LuAlN2 [I41/amd] by PET-OMat-S (machine-learned potential) -> average volume per atom 11.2 Å^3/atom
GeSe, sheet, +6% biaxial strain in its plane by DFT-PBE -> E_strain 36.90 meV per atom, mean in-plane 2D stress (positive = tensile) 1.954 N/m
MgZnSeTe [Pmm2] by DFT (LDA) -> average volume per atom 27.2 Å^3/atom
CsCl-type CsBr [Pm-3m] by DFT (LDA) -> average volume per atom 35.3 Å^3/atom
InTe [Pm-3m] by DFT-PBE -> unit-cell parameter a 3.885 Å, density 6.867 g cm⁻³, average nearest-neighbour interatomic distance 3.364 Å [experimental value: InTe (tetragonal, I4/mcm): density = 6.29 g/cm³]
CeBaNaSbO6 [F-43m, No. 216], [111] axis strained by -1.5%, remaining dimensions unchanged by DFT-PBEsol (remark: doubtful: the cells may differ in a second way, such as a distortion that only some of them made, so their differences needn't come from the stated change) -> average nearest-neighbour interatomic distance 2.180 Å, shortest center-to-vertex distance in the Ce coordination polyhedron 2.184 Å, longest Ce–neighbour distance in the first coordination sphere 2.194 Å
NiCo4Si10 [Immm, No. 71], +0.8% isotropic strain within the (001) plane by DFT-r2SCAN -> average DOS within approximately ±0.4 eV of the Fermi level 0.275 states/eV per atom, E_strain 1.567 meV per atom, avg. in-plane stress (+ = tension) 2.497 GPa
Al3Ga4P7 [R3m, No. 160], R3m-type order, 14% pairs of dissimilar atoms by DFT-PBE -> total energy minus that of the R3m configuration in which 29% of pairs are unlike -0.633 meV per atom
SnO, nanosheet, uniaxial strain of +4.8% parallel to the shortest primitive vector, no Poisson relaxation by HSEsol -> calculated lowest direct bandgap 3.624 eV
Y2C2N4O [C2/c, No. 15] by DFT-PBE -> enthalpy of formation -1.31 eV atom⁻¹
cubic perovskite PbKBr3 [Pm-3m, No. 221] by MACE-MPA-0 (machine-learned potential) -> modulus of rigidity (Hill average) 6.76 GPa, Young's modulus (Voigt–Reuss–Hill average) 18.20 GPa, second-order elastic constant C11 42.82 GPa, second-order elastic constant C12 8.22 GPa, second-order elastic constant C44 3.16 GPa, ν (Hill average) 0.346
Ni3Pd3CoMn [P-4m2, No. 115], -0.5% isotropic strain within the (001) plane by DFT-PBEsol -> (001) out-of-plane strain 0.565 %
ordered Hf0.5Zr1.5Cu [P2/m, No. 10], shear strain of +4.5% between the [001] and [010] directions by DFT-PBE -> average DOS within approximately ±0.4 eV of the Fermi level 0.695 states/eV per atom, E_strain 7.468 meV per atom, shear component of the stress tensor 2.768 GPa
WSnO5 [I4mm, No. 107] by DFT-PBEsol (remark: doubtful: it includes the strain energy of another functional's geometry) -> enthalpy of formation -1.65 eV atom⁻¹
Co3VN [Pm-3m, No. 221], +1% isotropic strain within the (001) plane by PET-OMat-S (machine-learned potential) -> average volume per atom 10.8 Å^3/atom
ZnSiN2 [R3m, No. 160] by DFT (LDA) -> enthalpy of formation -0.97 eV atom⁻¹
CuMnO2 [P-1], at 1.5 GPa by CHGNet 0.3.0 (machine-learned potential) -> average volume per atom 11.9 Å^3/atom [experimental value: CuMnO2 (C2/m) at ambient pressure: volume = 11.38 Å³/atom (diffraction)]
rock-salt LaSb [Fm-3m, No. 225] by DFT-PBE -> average volume per atom 35.1 Å^3/atom [experimental value: volume = 34.17 Å³/atom (diffraction)]
ordered Zr0.75Ti0.25O2 [C222, No. 21] by DFT-PBEsol (remark: doubtful) -> hole conductivity effective mass (directional harmonic mean) 2.934 m₀
WZrN [Cm, No. 8] by DFT-r2SCAN -> average DOS within approximately ±0.2 eV of the Fermi level 0.320 states/eV per atom
Zr2InYN4 [Cmmm, No. 65] by PET-OMat-S (machine-learned potential) -> modulus of rigidity (Hill average) 103.1 GPa, Young's modulus (Voigt–Reuss–Hill average) 261.9 GPa
Sn2Cu3Ag3 [Pm, No. 6], -3% isotropic strain within the (001) plane by DFT-PBEsol -> average volume per atom 15.8 Å^3/atom
Ga3Ni2 [P-3m1, No. 164] by MACE-MPA-0 (machine-learned potential) -> average volume per atom 14.2 Å^3/atom [experimental value: volume = 13.89 Å³/atom (diffraction)]
ordered Hf0.5Zr0.5N [P-6m2, No. 187], -3.6% isotropic strain within the (0001) plane by DFT-PBE -> lowest q = 0 optical phonon frequency ν_opt (minus sign if imaginary) 160.7 1/cm